formula & space group & system & functional & remark & result & lab value \\
\hline
alpha′-InAg$_{3}$ & - & - & PET-OMAD-S (machine-learned potential) & without LO-TO splitting & top optical phonon 158 cm-1 & - \\
InFe$_{2}$Sb & P-6m2 & - & PBEsol & - & energy of formation 0.05 eV/atom & - \\
Nb$_{2}$CIn MAX phase & P6$_{3}$/mmc & - & PBEsol & without LO-TO splitting & top optical phonon 651 cm-1 & - \\
NiAs-type CuSn & - & at 3 gigapascals & PBEsol & - & change in volume -3.034 % & - \\
InScLa$_{2}$O$_{6}$ & P2$_{1}$/c & under biaxial strain of -2.4% in the (001) plane & PBEsol & - & lattice constant a 5.532 Å; lattice constant b 5.713 Å; lattice constant c 10.02 Å; density 6.726 g/cm³; mean distance to the nearest neighbour 2.130 Å; shortest distance from In to its first shell of neighbours 2.118 Å & - \\
ZrGeSiO$_{6}$ & P2 & - & PET-OMat-S (machine-learned potential) & - & volume 18.6 Å³/atom & - \\
ZrCl$_{4}$ & P2/c & ε_[100] = +1.2%, uniaxial & PBE+D3(BJ) & - & lattice constant a 6.401 Å; lattice constant b 7.379 Å; lattice constant c 6.218 Å; density 2.794 g/cm³; mean distance to the nearest neighbour 2.396 Å; shortest distance from Zr to its first shell of neighbours 2.326 Å & ZrCl4 (P2/c): a = 6.361, b = 7.407, c = 6.256 Å (X-ray diffraction, on the paper's own axes); unstrained ZrCl4 (P2/c): density 2.8 g/cm³ (298 K) \\
AgCo & Pm-3m & - & PBEsol & - & density of states within about 0.2 eV of the Fermi level 1.111 states/eV per atom; mean Fermi velocity 3.027 10⁵ m/s; spin polarisation near the Fermi level -73.88 %; elastic constant C11 146.7 GPa; elastic constant C12 162.9 GPa; elastic constant C44 123.4 GPa & - \\
Ta$_{2}$Zr & I4/mmm & ε_[001] = +3%, uniaxial & EAM (force field) & - & lowest optical phonon at the zone centre (negative if imaginary) 121.5 cm⁻¹ & - \\
Al$_{2}$AgKF$_{8}$ & Cmmm & - & PBEsol & - & hole mass (harmonic mean over directions) 3.247 m_e & - \\
ZrHfO$_{4}$ & Pc & under biaxial strain of -2% in the (100) plane & MACE-MPA-0 (machine-learned potential) & - & energy relative to the unstrained cell 11.94 meV/atom; mean in-plane stress, positive in tension -8.171 GPa & - \\
Ge$_{3}$SiO$_{8}$ & C2 & ε_[100] = +3%, uniaxial & PET-OMat-S (machine-learned potential) & - & volume 15.8 Å³/atom & - \\